Computed values

Q: What does MACE-MPA-0 (machine-learned potential) give for Zn4Sc3 [I4/mmm]?
A: The lowest Γ-point phonon frequency excluding acoustic modes (imaginary reported as negative) is 68.30 1/cm.

Task: estimate the PET-OMat-S (machine-learned potential) result for AlZnAg2Sc4 [R-3m].
Answer: lowest Γ-point phonon frequency excluding acoustic modes (imaginary reported as negative) 64.62 1/cm

Q: What does PET-OMat-S (machine-learned potential) give for Rh2Cu2WMo [Imm2]?
A: The lowest Γ-point phonon frequency excluding acoustic modes (imaginary reported as negative) is -38.48 1/cm.

Task: estimate the PET-OMat-S (machine-learned potential) result for Zn2Au9Fe [P4/mmm].
Answer: lowest Γ-point phonon frequency excluding acoustic modes (imaginary reported as negative) 32.12 1/cm

Q: What does rVV10 give for C2H6O6 [P21/c]?
A: The lowest Γ-point phonon frequency excluding acoustic modes (imaginary reported as negative) is 65.49 1/cm.

Q: What does Stillinger-Weber (force field) give for Cd4SSeTe2 [P-4m2]?
A: The lowest Γ-point phonon frequency excluding acoustic modes (imaginary reported as negative) is 55.15 1/cm.

Task: estimate the EAM (force field) result for Mo3W4 [I4/mmm].
Answer: lowest Γ-point phonon frequency excluding acoustic modes (imaginary reported as negative) 76.35 1/cm

Task: estimate the HSE06+D3 result for carbon disulfide [P42/mnm].
Answer: lowest Γ-point phonon frequency excluding acoustic modes (imaginary reported as negative) 37.18 1/cm

Task: estimate the SevenNet-l3i5 (machine-learned potential) result for Bi4TiZr3 [P3m1].
Answer: lowest Γ-point phonon frequency excluding acoustic modes (imaginary reported as negative) 59.45 1/cm

Q: What does DFT (PBEsol) give for AlTi4GeC2 [P-6m2]?
A: The lowest Γ-point phonon frequency excluding acoustic modes (imaginary reported as negative) is 104.1 1/cm.

Task: estimate the DFT (PBEsol) result for SrCu2S2 [I4/mmm].
Answer: lowest Γ-point phonon frequency excluding acoustic modes (imaginary reported as negative) 82.04 1/cm

Task: estimate the DFT (PBEsol) result for wolframite-type magnesium tungstate (-0.75% strain applied along the [100] axis).
Answer: lowest Γ-point phonon frequency excluding acoustic modes (imaginary reported as negative) 101.2 1/cm, mean clamped-ion dielectric constant 4.439 and zero-frequency electronic refractive index (directional average) 2.107
When unstrained MgWO4 (P2/c) is measured, the refractive index is 1.988 (at 633 nm, least principal value, prism coupler).